Within DFT-PBEsol, orthorhombic tin monosulfide (Pnma, No. 62) (under biaxial strain of +2.4% in the (010) plane) (remark: doubtful: it relaxed to a cell whose proportions differ from the given one's by over 8%) is found to have an atomic volume of 24.2 Å³/atom. Experiment gives unstrained SnS (Pnma) a volume of 24.54 Å³/atom (diffraction).